Simulation summary

According to r2SCAN, antiperovskite Mn3HgN in Pm-3m has a calculated band gap of 0.00 eV.
At the an optimally tuned hybrid with spin-orbit coupling level, B1 TlCl shows a calculated band gap of 3.59 eV. In experiments on TlCl (Pm-3m), the band gap is 3.22 eV (indirect).
At the DD-r2SCANH level, Li3MgO(PO4) in Pna21 shows a calculated band gap of 8.82 eV.
At the r2SCANh level, ordered K0.5Na0.5NO3 in #7 shows a calculated band gap of 4.71 eV.
According to r2SCAN+rVV10, TiMnSb2 in #164 has a calculated band gap of 0.00 eV.
At the r2SCAN+U+rVV10 level, Cs2MnBr4 in #62 shows a calculated band gap of 4.14 eV.
According to r2SCAN+rVV10, BPS3 in #198 has a calculated band gap of 2.96 eV.
According to PBEsol, YPdGa2 in Cmcm has a calculated band gap of 0.00 eV.
At the PBE0 level, PbCO3 in #167 shows a calculated band gap of 5.22 eV. When PbCO3 (Pnma) is measured, the band gap is 4.4 eV.
According to r2SCAN+D4, I7Cl in #1 has a calculated band gap of 1.33 eV.
According to DD-r2SCANH, KSiBO4 in #159 has a calculated band gap of 9.62 eV.
At the PBE level, Na5LiO3 in #12 shows a calculated band gap of 2.14 eV.
According to HSE06, ordered Mg0.75Zn0.25S in #215 has a calculated band gap of 4.10 eV.
According to PBE, Rb2Na2HgBi2 in R-3m has a calculated band gap of 0.05 eV.
At the r2SCAN+rVV10 level, HgSnTeO6 in #102 shows a calculated band gap of 0.00 eV.
At the HSE06 level, Tl3SbS4 in #2 shows a calculated band gap of 2.20 eV.
According to HSE06, SmCrTeO6 in P-31c (remark: 4f levels left out) has a calculated band gap of 4.58 eV.
At the HSE06 level, ordered ZrSe2.5S0.5 in #2 shows a calculated band gap of 1.26 eV.
According to r2SCAN+rVV10, Cs5V2As4 in #23 has a calculated band gap of 0.00 eV.
At the HSE06 level, alpha-GaO(OH) shows a calculated band gap of 5.46 eV. When GaO(OH) (Pnma) is measured, the band gap is 4.9 eV (nanostructure, UV-vis absorption).
At the r2SCAN level, Li2CeBeO4 in #121 shows a calculated band gap of 1.67 eV.
At the PBE level, Cs2NaYF6 in #225 shows a calculated band gap of 6.88 eV.
At the r2SCAN+rVV10 level, KGdGeSe4 in P21 shows a calculated band gap of 2.01 eV.
According to r2SCAN+rVV10, RbTcF4 in #15 has a calculated band gap of 1.00 eV.